In the lab, HgI2 (P42/nmc) shows a volume of 39.46 Å³/atom (diffraction).
Task: estimate the r2SCAN+D4 result for HgI$_{2}$ (mercuric iodide) (space group Cmce).
Answer: volume 42 Å³ per atom

Task: estimate the r²SCAN result for AmCrB4 (space group Cmmm).
Answer: volume 10 Å³ per atom

Task: estimate the r2SCAN+rVV10 result for SnThS$_{3}$ (space group Pnma).
Answer: volume 29 Å³ per atom

Task: estimate the GGA-PBEsol result for ZnAg$_{5}$Pm (space group P4$_{2}$/mmc).
Answer: volume 18 Å³ per atom

Q: What does r²SCAN give for Ir$_{4}$Os$_{2}$Hf$_{2}$B (space group P4/mmm)?
A: The volume is 14 Å³ per atom.

Q: What does r²SCAN give for FePt2Ag (space group P4/mmm)?
A: The volume is 15 Å³ per atom.

Q: What does r2SCAN+rVV10 give for Tl2Ag2TeS (space group P21/m)?
A: The volume is 25 Å³ per atom.

Q: What does r2SCAN+rVV10 give for MnCuI$_{3}$ (space group C222$_{1}$)?
A: The volume is 33 Å³ per atom.